{"compound": "SiGe5N8", "space_group": "Pm, #6", "system": "+1.5% isotropic strain within the (001) plane", "method": "PBEsol", "average volume per atom [Å³/atom]": 12}
{"compound": "Ba2SnTiO6", "space_group": "Amm2, #38", "system": "+1% strain applied along the [001] axis", "method": "rigid-ion Morse (force field)", "remark": "doubtful", "average volume per atom [Å³/atom]": 14}
{"compound": "Ir3CuAl12", "space_group": "Pmm2, #25", "system": "5 GPa", "method": "r2SCAN", "average volume per atom [Å³/atom]": 15}
{"compound": "L12 PtAu3", "space_group": "Pm-3m, #221", "method": "EAM (force field)", "average volume per atom [Å³/atom]": 17}
{"compound": "ZrMoN2", "space_group": "P-3m1, #164", "method": "PBE", "average volume per atom [Å³/atom]": 11}
{"compound": "CoCd2TeO6", "space_group": "Fm-3m, #225", "method": "PBE", "average volume per atom [Å³/atom]": 12}
{"compound": "Li2FeNi3O8", "space_group": "R-3m, #166", "method": "LDA", "average volume per atom [Å³/atom]": 9}
{"compound": "Mg2TiGeO6", "space_group": "R3, #146", "system": "5 GPa", "method": "rigid-ion Morse (force field)", "average volume per atom [Å³/atom]": 10}
{"compound": "ZrTi3Si8", "space_group": "Amm2", "method": "r2SCAN", "average volume per atom [Å³/atom]": 15}
{"compound": "TaWNb", "space_group": "P3m1, #156", "method": "PBE", "average volume per atom [Å³/atom]": 18}
{"compound": "Al2AsSb", "space_group": "Cm, #8", "system": "+1.6% isotropic strain within the (100) plane", "method": "PBEsol", "average volume per atom [Å³/atom]": 27}
{"compound": "Si2GeSn", "space_group": "P3m1, #156", "system": "+2.4% isotropic strain within the (10-10) plane", "method": "PBE", "average volume per atom [Å³/atom]": 26}
{"compound": "CoFe", "space_group": "P21/m, #11", "method": "PET-OMat-S (machine-learned potential)", "average volume per atom [Å³/atom]": 11, "observed": "CoFe (Pm-3m): volume = 11.66 Å³/atom (diffraction)"}
{"compound": "BeHg2Zn2Te5", "space_group": "R3m, #160", "method": "PET-OMAD-S (machine-learned potential)", "average volume per atom [Å³/atom]": 29}
{"compound": "FeNiSi4", "space_group": "R-3m", "method": "PBEsol", "average volume per atom [Å³/atom]": 13}
{"compound": "ZrTi2N3", "space_group": "Immm", "method": "PET-OMat-S (machine-learned potential)", "average volume per atom [Å³/atom]": 11}
{"compound": "CsCl-type ScRu", "system": "-2.4% strain applied along the [001] axis", "method": "MACE-MPA-0 (machine-learned potential)", "average volume per atom [Å³/atom]": 16, "observed": "unstrained ScRu (Pm-3m): volume = 16.43 Å³/atom (diffraction)"}
{"compound": "chromium(III) telluride", "space_group": "R-3, #148", "method": "PET-OMat-S (machine-learned potential)", "average volume per atom [Å³/atom]": 25, "observed": "Cr2Te3 (P-31c): volume = 24.27 Å³/atom (diffraction)"}
{"compound": "In2AlN3", "space_group": "P63mc", "method": "PBEsol", "average volume per atom [Å³/atom]": 14}
{"compound": "Ni3Si", "space_group": "Pm-3m", "system": "at 5 GPa", "method": "CHGNet 0.3.0 (machine-learned potential)", "average volume per atom [Å³/atom]": 10}
{"compound": "AsF5", "space_group": "I4/m", "method": "PBE+D3(BJ)", "remark": "doubtful", "average volume per atom [Å³/atom]": 14, "observed": "AsF5 (P63/mmc): volume = 15.42 Å³/atom (diffraction)"}
{"compound": "Cs2Sn2Br3I3", "space_group": "Pmmm, #47", "method": "PBE", "average volume per atom [Å³/atom]": 46}
{"compound": "TaNbW2", "space_group": "P2/m, #10", "system": "-1.5% strain applied along the [010] axis", "method": "MACE-MPA-0 (machine-learned potential)", "average volume per atom [Å³/atom]": 17}
{"compound": "NaNiOF2", "space_group": "P-1, #2", "method": "PBE+U", "average volume per atom [Å³/atom]": 16}
{"compound": "Na2CoGaO4", "space_group": "P-3m1, #164", "method": "SevenNet-0 (machine-learned potential)", "average volume per atom [Å³/atom]": 11}
{"compound": "CoCrF5", "space_group": "Cmcm, #63", "method": "PBE+U", "average volume per atom [Å³/atom]": 13}
{"compound": "ScNi6AsP3", "space_group": "P-6m2, #187", "system": "-1.2% strain applied along the [0001] axis", "method": "rev-vdW-DF2", "average volume per atom [Å³/atom]": 12}
{"compound": "ReMoO6", "space_group": "P4mm, #99", "method": "PBEsol", "average volume per atom [Å³/atom]": 14}
{"compound": "CoPt3Ni2Cu6", "space_group": "Pmm2, #25", "system": "-1.2% isotropic strain within the (100) plane", "method": "PET-OMat-S (machine-learned potential)", "average volume per atom [Å³/atom]": 12}
{"compound": "Re3C", "space_group": "Cmcm, #63", "method": "PBEsol", "average volume per atom [Å³/atom]": 12}
{"compound": "stannite copper cadmium tin selenide", "method": "r2SCAN", "average volume per atom [Å³/atom]": 25, "observed": "volume = 24.26 Å³/atom (diffraction)"}
{"compound": "Cd8S7Se", "space_group": "P3m1, #156", "system": "+3% strain applied along the [1-100] axis", "method": "PBEsol+D3(BJ)", "average volume per atom [Å³/atom]": 25}